Hf2ZrO6 (Immm)
functional: MACE-MPA-0 (machine-learned potential)
formation energy: -3.59 eV per atom

defect chalcopyrite CdGa2Se4 (I-4)
functional: DFT (LDA)
average volume per atom: 24.6 Å³ per atom
experimental value: volume 25.28 Å³/atom (diffraction)

La3FeAl2O9 (P4/mmm), -2.4% biaxial strain in the (001) plane
functional: PET-OMat-S (machine-learned potential)
E_strain: 15.36 meV atom⁻¹
avg. in-plane stress (+ = tension): -9.770 GPa

Ag5AsBr2 (R-3m)
functional: DFT (r2SCAN)
electronic density of states near the Fermi level (within about 0.2 eV): 0.158 states/eV per atom

NaAuH2O2 (Pm), at 4 GPa
functional: DFT (PBEsol)
d_max from O to its first coordination shell: 0.994 Å
volume change: -7.377 %

Cs2Pb2Cl3Br3 (P4mm)
functional: DFT (PBE)
remark: doubtful: it includes the strain energy of another functional's geometry
formation energy: -1.49 eV per atom

Ti2NbN3 (Cmcm)
functional: MACE-MPA-0 (machine-learned potential)
average volume per atom: 10.0 Å³ per atom

D03 Fe3Al
functional: DFT (PBE)
average volume per atom: 11.8 Å³ per atom

InTe (P-6m2)
functional: PBE+D3(BJ)
frequency of the lowest Γ-point optical mode (negative values denote imaginary frequencies): 17.15 1/cm

CoZnO2 (P1)
functional: DFT (PBE)
average volume per atom: 12.1 Å³ per atom

HfWCo (Fmmm)
functional: DFT (PBE)
electronic density of states near the Fermi level (within about 0.2 eV): 0.806 states/eV per atom

Co7PtPd6 (P4/mmm)
functional: DFT (PBEsol)
electronic density of states near the Fermi level (within about 0.4 eV): 1.200 states/eV per atom
DOS spin polarization near EF: -73.30 %
maximum spin magnetic moment on a single atom: 1.983 Bohr magnetons

GeSn2N4 (Pm)
functional: DFT (r2SCAN)
remark: doubtful
hole eff. mass (directional harmonic avg.): 2.034 m_0

LiAlNCl (R3m)
functional: HSE06@PBE
calculated Eg: 5.67 eV

K2PbCuBr6 (Fm-3m)
functional: DFT (r2SCAN)
average volume per atom: 32.5 Å³ per atom

wurtzite CdSe
functional: PET-MAD-S 1.6 (machine-learned potential)
remark: without LO-TO splitting
top zone-centre optical mode: 183 1/cm

AuLiGa (F-43m)
functional: DFT (LDA)
remark: without LO-TO splitting
top zone-centre optical mode: 353 1/cm

FeIr3 (Pm-3m)
functional: optB88-vdW
remark: not the ground state
electronic density of states near the Fermi level (within about 0.2 eV): 1.330 states/eV per atom
DOS spin polarization near EF: 29.74 %
G_Hill: 154.8 GPa
modulus of elasticity (Hill average): 390.1 GPa
C11: 426.4 GPa
C12: 193.2 GPa

La2YAl3O9 (P-3m1), +1.6% uniaxial strain along [11-20], other dimensions held
functional: DFT (PBE)
average electron effective mass: 0.55 m_0

LuBi2O4Cl (P4/mmm)
functional: DFT (PBE)
total (electronic + ionic) dielectric constant: 26.6

Ba2TiPbO6 (Amm2)
functional: DFT (PBE)
formation energy: -2.37 eV per atom

AgSb2AlTe5 (P3m1)
functional: r2SCAN+rVV10
electronic density of states near the Fermi level (within about 0.2 eV): 0.187 states/eV per atom

TaNbP2 (Imm2)
functional: DFT (PBE)
a: 3.336 Å
lattice parameter b: 3.340 Å
cell parameter along the c axis: 34.33 Å
ρ: 8.748 g/cc
mean NN distance: 2.538 Å
shortest Ta–neighbor distance in the first coordination shell: 2.536 Å

BaHF (F-43m)
functional: DFT (PBEsol)
remark: doubtful
hole eff. mass (directional harmonic avg.): 4.211 m_0

ordered Cs0.5Na0.5F (P4/mmm)
functional: DFT (PBEsol)
formation energy: -2.45 eV per atom

TaMo3S6Se2 (Imm2), +2% uniaxial strain along [100], other dimensions held
functional: PBE+D3(BJ)
mean NN distance: 2.432 Å
shortest S–neighbor distance in the first coordination shell: 2.396 Å
d_max from S to its first coordination shell: 2.451 Å

TiGe (F-43m)
functional: RPBE
calculated smallest valence-to-conduction band gap at the same k-point: 0.308 eV

chalcopyrite ZnGeP2, -3% biaxial strain in the (001) plane
functional: PET-MAD-S 1.6 (machine-learned potential)
E_strain: 14.21 meV atom⁻¹
avg. in-plane stress (+ = tension): -3.956 GPa

Mg2Cd2Se3Te (P3m1), +3.6% biaxial strain in the (0001) plane, other dimensions held
functional: DFT (PBE)
frequency of the lowest Γ-point optical mode (negative values denote imaginary frequencies): 32.66 1/cm

ordered Cd0.5Zn0.5O (P3m1)
functional: DFT (PBEsol)
ρ: 6.310 g/cc
mean NN distance: 2.013 Å
a: 3.370 Å
cell parameter along the c axis: 5.614 Å
minimum nearest-neighbour distance for Cd: 2.152 Å

Ge2Si5C5 (Cm)
functional: r2SCAN+rVV10
electronic density of states near the Fermi level (within about 0.4 eV): 0.120 states/eV per atom

Se (Pm-3m), +2.4% biaxial strain in the (001) plane
functional: PBE+SOC
electronic density of states near the Fermi level (within about 0.2 eV): 0.566 states/eV per atom
avg. in-plane stress (+ = tension): 2.643 GPa